DFT-PBEsol run on rhombohedral CsGeI₃ in R3m, +0.5% biaxial strain in the (11-20) plane finished: CBM effective mass = 0.22 m_e
PBE+U run on hexagonal Fe₂Ba₃TeO₉ in P6₃mc finished: a-axis lattice constant = 5.829 angstrom, lattice parameter c = 14.40 angstrom
DFT-PBE run on monoclinic Zn₄CdMg₃O₈ in Pm, +3% biaxial strain in the (001) plane, other dimensions held finished: mean distance to the closest neighbouring atom = 2.039 angstrom, shortest Mg–X distance (X in the first shell) = 1.973 angstrom, longest Mg bond length in the first coordination shell = 2.073 angstrom
MACE-MPA-0 (machine-learned potential) run on tetragonal Ni₃Co₃Fe₂ in P4mm, +4.5% biaxial strain in the (110) plane, other dimensions held finished: strain energy Es = 53.66 meV per atom, half-trace of the in-plane stress tensor (compression negative) = 15.44 GPa
DFT-PBEsol run on orthorhombic InScGaN₃ in Imm2 finished: CBM effective mass = 0.16 m_e
DFT (LDA) run on monoclinic CuSbBr₄ in P2/m finished: a-axis lattice constant = 6.197 angstrom, lattice constant b = 3.854 angstrom, lattice parameter c = 6.598 angstrom, ρ = 5.328 g cm⁻³, mean distance to the closest neighbouring atom = 2.612 angstrom, angle between the a and c axes of the conventional cell = 93.19 degrees
HSE06@PBE run on tetragonal CsAuI3 in I4/mmm, -1.2% biaxial strain in the (100) plane finished: computed electronic band gap = 1.1 eV; vs experiment: unstrained CsAuI3 (I4/mmm): band gap 1.06 eV (powder, optical absorption edge)
DFT-PBEsol run on SnO2 in P1 finished: ρ = 3.100 g cm⁻³, mean distance to the closest neighbouring atom = 1.948 angstrom, a-axis lattice constant = 5.747 angstrom, lattice constant b = 8.262 angstrom, lattice parameter c = 8.281 angstrom, mean distance between the tin site and the 4 closest atoms = 1.953 angstrom; vs experiment: SnO2 (tetragonal, hexagonal or orthorhombic): density 6.95 g/cm³